Q: What does r²SCAN+U give for YbMnO4 (space group I41/amd)?
A: The optical absorption per unit volume of a small spherical particle in water between 400 and 700 nm is 3.9 μm²/μm³ and the optical absorption per unit volume of a small spherical particle in water between 700 and 1350 nm is 1.6 μm²/μm³.

Task: estimate the r2SCAN meta-GGA result for Zn3Hf2Sc (space group #123).
Answer: magnitude of the Hf quadrupole coupling constant 249 MHz and highest nuclear quadrupole resonance frequency of hafnium 53.4 MHz

Q: What does r²SCAN+U give for PrNiO3 (space group R-3c)?
A: The cell volume per atom is 11 Å3/atom.
Experiment gives PrNiO3 (Pnma) a volume of 11.11 Å³/atom (diffraction).

Q: What does r²SCAN+rVV10 give for YCsGeS4 (space group #11)?
A: The average electron effective mass is 0.91 m₀.

Task: estimate the r²SCAN shifted to the HSE06 gap result for RuRbCs2O4 (space group #5).
Answer: refractive index along the b axis at 589 nm 1.88, refractive index n at 4° from [100] (λ = 589 nm) 2.02 and index of refraction at 589 nm almost perpendicular to the ab-plane 2.04

Task: estimate the r²SCAN shifted to the HSE06 gap result for Li8GeO6 (space group #185).
Answer: long-wavelength refractive index 1.63, electronic contribution to the dielectric constant 2.66, index of refraction at 589 nm 1.65, birefringence in the long-wavelength limit 0.004, birefringence (λ = 589 nm) 0.005 and Abbe number 51

Task: estimate the r2SCAN meta-GGA result for FeMn3As4 (space group #10).
Answer: worst-axis ρ0λ 16.5 ×10⁻¹⁶ Ω m² and spin polarization of the current 81 %

Task: estimate the r²SCAN+rVV10 result for C13H11NO5S (space group P-1).
Answer: EFG tensor eigenvalue Vzz for N 11.5 ×10²¹ V/m², electric field gradient asymmetry η at the nitrogen nucleus 0.89, magnitude of the N quadrupole coupling constant 5.66 MHz, highest nuclear quadrupole resonance frequency of nitrogen 5.50 MHz, EFG tensor eigenvalue Vzz for S -19.8 ×10²¹ V/m² and electric field gradient asymmetry η at the sulfur nucleus 0.97

Q: What does r2SCAN meta-GGA give for Mo2WTi3B4 (space group #38)?
A: The bandgap calculated with spin–orbit coupling (SOC) is 0.00 eV.

Q: What does r2SCAN meta-GGA give for Y4P3S (space group I4/mmm)?
A: The D(EF) is 0.20 per eV per atom.

Q: What does r2SCAN meta-GGA give for PtCdSr2O6 (space group #14)?
A: The worst-axis ρ0λ is 66.6 ×10⁻¹⁶ Ω m² and the spin polarization of the current is -100 %.

Q: What does r²SCAN+rVV10 give for BiAg3Te3 (space group #148)?
A: The shortest Ag–Te bond length is 2.82 Å and the shortest Bi–Te bond length is 3.12 Å.

Task: estimate the r2SCAN meta-GGA result for YVFe2 (space group P4/mmm).
Answer: occupation n_4d per Y atom 2.5, centroid of the occupied Y 4d PDOS (EF = 0) -1.62 eV, occupation n_3d per V atom 3.9, centroid of the occupied V 3d PDOS (EF = 0) -2.14 eV, occupation n_3d per Fe atom 6.7 and centroid of the occupied Fe 3d PDOS (EF = 0) -2.67 eV

Q: What does r²SCAN+rVV10 shifted to the HSE06 gap give for GaK4Br7 (space group #5)?
A: The long-wavelength refractive index is 1.69, the electronic contribution to the dielectric constant is 2.86, the index of refraction at 589 nm is 1.73, the birefringence in the long-wavelength limit is 0.008, the birefringence (λ = 589 nm) is 0.012 and the Abbe number is 28.

Task: estimate the r2SCAN meta-GGA result for Ti2Pd6Au (space group C2/m).
Answer: mean net atomic charge of Ti from Bader analysis 1.58 e, mean net atomic charge of Pd from Bader analysis -0.42 e and mean net atomic charge of Au from Bader analysis -0.61 e

Q: What does r2SCAN meta-GGA give for ZnZrMgSc (space group #99)?
A: The bulk modulus is 71 GPa.

Task: estimate the r²SCAN+rVV10 result for C6H4N2Se (space group P21/c).
Answer: average electron effective mass 3.60 m₀

Task: estimate the r2SCAN meta-GGA result for GaRhHf4 (space group #97) (remark: metallic, and in good metals electrons carry most of the heat).
Answer: Pugh ratio (K/G) 2.82, longitudinal sound velocity 4.00 km s⁻¹, transverse speed of sound 1.96 km s⁻¹, average elastic wave velocity vm 2.21 km s⁻¹, θD 245 K and minimum lattice thermal conductivity κ_min 0.61 W/m·K

Task: estimate the r2SCAN meta-GGA result for Fe5Ta4Ti (space group #123) (remark: metallic, and in good metals electrons carry most of the heat).
Answer: Pugh ratio (K/G) 2.20, longitudinal sound velocity 4.98 km s⁻¹, transverse speed of sound 2.65 km s⁻¹, average elastic wave velocity vm 2.96 km s⁻¹, θD 365 K and minimum lattice thermal conductivity κ_min 0.98 W/m·K

Q: What does r2SCAN meta-GGA give for CsVMoO6 (space group P3)?
A: The average electron effective mass is 3.20 m₀.

Task: estimate the r2SCAN meta-GGA result for Al5Ba3 (space group #194).
Answer: ħω_p (intraband, unscreened) 2.51 eV, minimum unscreened ħω_p over polarizations 2.37 eV, energy of the lowest-lying plasmon 10.35 eV, solar absorptance of an opaque sample 46 %, fraction of daylight transmitted by a 10-nm-thick film 25 % and spectral width of the indefinite-permittivity range 0.00 eV

Q: What does r2SCAN meta-GGA give for LaNi4In (space group Cmmm)?
A: The stiffness coefficient c11 is 187 GPa, the stiffness coefficient c12 is 85.6 GPa, the stiffness coefficient c13 is 102 GPa, the stiffness coefficient c22 is 216 GPa, the stiffness coefficient c23 is 76.0 GPa and the stiffness coefficient c33 is 223 GPa.

Task: estimate the r2SCAN meta-GGA result for CuNi4Ta (space group #216).
Answer: EFG tensor eigenvalue Vzz for Ta 0.00 ×10²¹ V/m², EFG tensor eigenvalue Vzz for Ni -3.91 ×10²¹ V/m², electric field gradient asymmetry η at the nickel nucleus 0.00, magnitude of the Ni quadrupole coupling constant 15.3 MHz, highest nuclear quadrupole resonance frequency of nickel 7.65 MHz and EFG tensor eigenvalue Vzz for Cu 0.00 ×10²¹ V/m²

Task: estimate the r2SCAN meta-GGA result for Ti3Nb13 (space group Amm2).
Answer: ε1 at 633 nm -4.2 and imaginary part of the dielectric constant at a wavelength of 633 nm 15